Calculated properties

Within PBEsol, the cubic RhMgSb(100) surface (F-43m) is found to have a work function of 4.09 eV. the triclinic KSb2Se4(110) surface (P-1) was studied in r2SCAN, where its surface energy equals 0.18 J/m2. monoclinic AlAgTeSe (Cc) was studied in r2SCAN, where its volume equals 27.6 Å³/atom. tetragonal Co4Sc4Ge7 (I4/mmm) was studied in PBEsol+DMFT at 600 K with a fixed double counting, paramagnetic, where its paramagnet's gap by DMFT equals 0.0 eV, its mass enhancement by DMFT equals 1.22, its electronic heat capacity coefficient γ by DMFT, per formula unit equals 27.7 mJ/(mol K²), its largest instantaneous local moment along one axis by DMFT equals 1.41 μB and its paramagnet's largest lasting local moment along one axis by DMFT equals 0.20 μB. rhombohedral SnGd4Se3 (R-3m) was studied in HSE06, where its formation energy equals -1.64 eV/atom. Within r2SCAN, the orthorhombic AlCo3Fe2(131) surface (Cmmm) is found to have a work function of 4.85 eV. Measurements on MoLiP2O7 (P21) find a volume of 12.40 Å³/atom (diffraction). Within r²SCAN+U, monoclinic MoLiP2O7 (P2_1) is found to have a volume of 12.6 Å³/atom. Within G0W0@r²SCAN, before the exciton, triclinic TiHf7O16 (P1) is found to have a calculated band gap by G0W0, before the exciton of 5.33 eV. triclinic potassium manganese phosphate (P-1) was studied in r²SCAN+U, where its volume equals 15.0 Å³/atom. Within r2SCAN, the rhombohedral LuBiB2O6(0001) surface (R-3) is found to have a surface energy of 0.74 J/m2. The (10-14) surface of SrCu2Ga (R-3m) was studied in r2SCAN, where its surface energy equals 0.92 J/m2. As measured, Sm2Fe17N3 (R-3m) has a saturation magnetisation of 1.53 T (298 K). Within r2SCAN, rhombohedral samarium iron nitride (R-3m) (remark: 4f moments left out) is found to have a largest atomic moment of 3.02 μB, a magnetisation of 1.87 T, a size of the spin polarisation at Fermi level of 8 % and a lead of parallel spins over the best other order of 132 meV per magnetic atom. orthorhombic GaNbGe (Cmcm) was studied in r2SCAN, where its bulk modulus equals 145 GPa. orthorhombic RuMo2V3 (Cmmm) was studied in derived from r²SCAN and from the RPA on formation and cohesion (on r²SCAN's orbitals), where its excess of the RPA's formation energy over the functional's equals 0.018 eV per atom. the hexagonal HgNiPr(10-10) surface (P-62m) (NSP calculation) was studied in r2SCAN, where its surface energy equals 1.09 J/m2. the rhombohedral Bi2Po3(01-18) surface (R-3m) was studied in r²SCAN+rVV10, where its surface energy equals 0.35 J/m2.